Q: What does DFT-PBE give for wurtzite-derived magnesium germanium nitride (under biaxial strain of -1.5% in the (001) plane) (remark: without LO-TO splitting)?
A: The highest phonon wavenumber at q = 0 (without LO–TO splitting) is 757 cm⁻¹.

Task: estimate the PET-OMat-S (machine-learned potential) result for WVCN in P2/m, No. 10 (remark: without LO-TO splitting).
Answer: highest phonon wavenumber at q = 0 (without LO–TO splitting) 795 cm⁻¹

Q: What does PET-OMat-S (machine-learned potential) give for Nb3VO8 in Cmmm (remark: without LO-TO splitting)?
A: The highest phonon wavenumber at q = 0 (without LO–TO splitting) is 703 cm⁻¹.

Q: What does DFT-r2SCAN give for PbTiO2Te in P4/mmm, No. 123 (remark: without LO-TO splitting)?
A: The highest phonon wavenumber at q = 0 (without LO–TO splitting) is 346 cm⁻¹.

Task: estimate the PET-OMat-S (machine-learned potential) result for Tl2Cd2Cl3I3 in P-4m2, No. 115 (remark: without LO-TO splitting).
Answer: highest phonon wavenumber at q = 0 (without LO–TO splitting) 253 cm⁻¹

Task: estimate the SevenNet-0 (machine-learned potential) result for chalcopyrite CuGaSe2 in I-42d (at 2 GPa) (remark: without LO-TO splitting).
Answer: highest phonon wavenumber at q = 0 (without LO–TO splitting) 229 cm⁻¹
Measurements on CuGaSe2 (I-42d) at ambient pressure find a highest zone-centre phonon of 257 cm⁻¹ (polarised infrared reflectivity).

Q: What does PET-OMAD-S (machine-learned potential) give for titanium monosilicide (TiSi) in Cmmm, No. 65 (remark: without LO-TO splitting)?
A: The highest phonon wavenumber at q = 0 (without LO–TO splitting) is 369 cm⁻¹.

Q: What does rigid-ion Morse (force field) give for cuprite (red copper oxide) (+2.4% (110) biaxial strain, out-of-plane dimension fixed) (remark: without LO-TO splitting)?
A: The highest phonon wavenumber at q = 0 (without LO–TO splitting) is 613 cm⁻¹.
As measured, unstrained Cu2O (cuprite, Pn-3m) has a highest zone-centre phonon of 605 cm⁻¹ (single crystal, infrared reflectance with Kramers-Kronig transformation).

Q: What does MACE-MPA-0 (machine-learned potential) give for PtRuGeSi in Pmc21 (remark: without LO-TO splitting)?
A: The highest phonon wavenumber at q = 0 (without LO–TO splitting) is 365 cm⁻¹.

Q: What does PET-OMat-S (machine-learned potential) give for the Co-Fe compound Co7Fe3 in P3m1, No. 156 (remark: without LO-TO splitting)?
A: The highest phonon wavenumber at q = 0 (without LO–TO splitting) is 267 cm⁻¹.

Q: What does RPBE give for gallium(III) antimonide (GaSb) in I-4m2, No. 119 (uniaxial strain ∥ [110]: -0.75%) (remark: without LO-TO splitting)?
A: The highest phonon wavenumber at q = 0 (without LO–TO splitting) is 128 cm⁻¹.
As measured, unstrained GaSb (zinc blende, F-43m) has a highest zone-centre phonon of 225.6 cm⁻¹ (Raman scattering).

Q: What does DFT-PBE give for α-disodium disulfide (remark: without LO-TO splitting)?
A: The highest phonon wavenumber at q = 0 (without LO–TO splitting) is 459 cm⁻¹.
In experiments on NaS (P63/mmc), the highest zone-centre phonon is 450 cm⁻¹ (powder, Raman).

Task: estimate the vdW-DF-cx result for SnZnO2 in P4mm (remark: without LO-TO splitting).
Answer: highest phonon wavenumber at q = 0 (without LO–TO splitting) 512 cm⁻¹

Q: What does PET-OMAD-S (machine-learned potential) give for CSi13 in R3, No. 146 (remark: without LO-TO splitting)?
A: The highest phonon wavenumber at q = 0 (without LO–TO splitting) is 671 cm⁻¹.

Q: What does EAM (force field) give for the Co-Pt compound CoPt in Pm-3m, No. 221 (external pressure of 6 GPa) (remark: without LO-TO splitting)?
A: The highest phonon wavenumber at q = 0 (without LO–TO splitting) is 237 cm⁻¹.

Task: estimate the PET-OMAD-S+D3(BJ) (machine-learned potential) result for zirconium silicon telluride (ZrSiTe) in P4/nmm, No. 129 (remark: without LO-TO splitting).
Answer: highest phonon wavenumber at q = 0 (without LO–TO splitting) 334 cm⁻¹

Q: What does PET-MAD-S 1.6 (machine-learned potential) give for Ga2AsCl in Pmn21 (-1% biaxial strain in the (001) plane) (remark: without LO-TO splitting)?
A: The highest phonon wavenumber at q = 0 (without LO–TO splitting) is 299 cm⁻¹.

Task: estimate the Stillinger-Weber (force field) result for the mercury cadmium selenide HgCdSe2 in P3m1, No. 156 (applied [1-100]–[0001] shear of +3%) (remark: without LO-TO splitting).
Answer: highest phonon wavenumber at q = 0 (without LO–TO splitting) 249 cm⁻¹

Task: estimate the MACE-MPA-0 (machine-learned potential) result for the copper zinc oxide CuZn3O4 in Cm, No. 8 (remark: without LO-TO splitting).
Answer: highest phonon wavenumber at q = 0 (without LO–TO splitting) 497 cm⁻¹

Q: What does PET-OMat-S (machine-learned potential) give for the Co-Al compound CoAl2 in I4/mmm, No. 139 (remark: without LO-TO splitting)?
A: The highest phonon wavenumber at q = 0 (without LO–TO splitting) is 432 cm⁻¹.

Task: estimate the DFT-PBEsol result for rock-salt sodium bromide (remark: without LO-TO splitting).
Answer: highest phonon wavenumber at q = 0 (without LO–TO splitting) 137 cm⁻¹
As measured, NaBr (Fm-3m) has a highest zone-centre phonon of 135 cm⁻¹ (film, far-infrared transmission).

Q: What does PET-OMAD-S (machine-learned potential) give for Tl5Sb4Bi in I-4m2, No. 119 (remark: without LO-TO splitting)?
A: The highest phonon wavenumber at q = 0 (without LO–TO splitting) is 141 cm⁻¹.

Task: estimate the PET-OMat-S (machine-learned potential) result for WAsO4 in I4_1/a, No. 88 (remark: without LO-TO splitting).
Answer: highest phonon wavenumber at q = 0 (without LO–TO splitting) 616 cm⁻¹

Task: estimate the rVV10 result for PdSeS in Pca21 (+1.5% biaxial strain in the (001) plane) (remark: without LO-TO splitting).
Answer: highest phonon wavenumber at q = 0 (without LO–TO splitting) 340 cm⁻¹